orthorhombic LiGeON in Pca2$_1$ was studied in PBE0, where its formation enthalpy equals -1.24 eV per atom. Within r²SCAN, LiBa2AgH6 in P4/mmm is found to have a formation enthalpy of -0.48 eV per atom. orthorhombic bismuth bromide (BiBr$_3$) in Pnnm was studied in r2SCAN+D4, where its formation enthalpy equals -0.81 eV per atom. In experiments on BiBr3 (P21/c), the formation enthalpy is -276 kJ/mol (at 298 K). Within r2SCAN+rVV10, tetragonal B$_2$SO$_6$ in I$\bar{4}$2d is found to have a formation enthalpy of -1.97 eV per atom. Within r2SCAN+rVV10, KNaAl2S4 in I-4 is found to have a formation enthalpy of -1.43 eV per atom. Heusler Cu2ZrAl in Fm-3m was studied in r²SCAN, where its formation enthalpy equals -0.39 eV per atom. Within r2SCAN+rVV10, orthorhombic nickel sulfate (NiSO$_4$) in Cmcm is found to have a formation enthalpy of -1.46 eV per atom. Measurements on NiSO4 (Cmcm) find a formation enthalpy of -213 kcal/mol (298 K, dissociation pressure). Within r²SCAN, hexagonal CaIrB in P$\bar{6}$m2 is found to have a formation enthalpy of -0.61 eV per atom. Within r2SCAN+rVV10, tetragonal KLiBe$_2$F$_6$ in I4$_1$/a is found to have a formation enthalpy of -3.40 eV per atom. Within r²SCAN, ThW2O8 in P422 is found to have a formation enthalpy of -2.74 eV per atom. When ThW2O8 (phase not stated) is measured, the formation enthalpy is -710.8 kcal/mol. Within r2SCAN+rVV10, CdNiBr4 in R-3m is found to have a formation enthalpy of -0.84 eV per atom. hexagonal CaAuSb in P6$_3$mc was studied in r2SCAN+rVV10, where its formation enthalpy equals -0.91 eV per atom. monoclinic cadmium iodate (Cd(IO$_3$)$_2$) in P2$_1$ was studied in r²SCAN, where its formation enthalpy equals -0.58 eV per atom. Within r²SCAN, trigonal CaAl$_2$Ge$_2$ in P$\bar{3}$m1 is found to have a formation enthalpy of -0.48 eV per atom. Within r²SCAN, Cu3VO4 in I-42m is found to have a formation enthalpy of -1.34 eV per atom. Within r²SCAN, monoclinic CuNi$_4$O$_5$ in C2/m is found to have a formation enthalpy of -1.04 eV per atom. monoclinic Ca$_4$MgSi$_2$N$_6$ in C2/m was studied in r²SCAN, where its formation enthalpy equals -1.33 eV per atom. Within optB86b-vdW, cubic K$_3$TlCl$_4$ in Pm$\bar{3}$m is found to have a formation enthalpy of -1.91 eV per atom. hexagonal Cs$_3$KHBr$_5$ in P6$_3$/m was studied in r2SCAN+rVV10, where its formation enthalpy equals -1.70 eV per atom. Within GGA-PBE, cubic Mg$_2$RhH$_6$ in Fm$\bar{3}$m is found to have a formation enthalpy of -0.22 eV per atom. Within GGA-PBEsol, Tb2CdTl3 in P3m1 is found to have a formation enthalpy of -0.33 eV per atom. rhombohedral MgZrN$_2$ in R$\bar{3}$m was studied in r²SCAN, where its formation enthalpy equals -1.60 eV per atom. Within GGA-PBEsol, orthorhombic metaboric acid (HBO$_2$) in P2$_1$2$_1$2$_1$ is found to have a formation enthalpy of -1.96 eV per atom. When HBO2 (phase not stated) is measured, the formation enthalpy is -794.25 kJ/mol (298.15 K). Within r²SCAN, trigonal CaMgGa$_6$B$_2$ in P3m1 is found to have a formation enthalpy of -0.01 eV per atom. Sc2Ir3AuZn2 in P4/mmm (no spin) was studied in r²SCAN, where its formation enthalpy equals -0.70 eV per atom. L21 ScNi$_2$In was studied in r²SCAN, where its formation enthalpy equals -0.46 eV per atom. monoclinic KBi$_2$CuS$_4$ in C2/m was studied in r2SCAN+rVV10, where its formation enthalpy equals -0.62 eV per atom. tetragonal TiNb$_3$Hg in I4mm was studied in r2SCAN+rVV10, where its formation enthalpy equals -0.01 eV per atom. rhombohedral Mg$_2$P$_2$Se$_6$ in R$\bar{3}$ was studied in HSE06+D3, where its formation enthalpy equals -0.73 eV per atom. hexagonal Ta$_3$AsTe$_3$ in P6$_3$/m was studied in r²SCAN, where its formation enthalpy equals -0.45 eV per atom. Cs2AgSbBr6 double perovskite in Fm-3m was studied in r2SCAN+rVV10, where its formation enthalpy equals -1.24 eV per atom. Within r2SCAN+rVV10, CaSiH in R-3m is found to have a formation enthalpy of -0.54 eV per atom.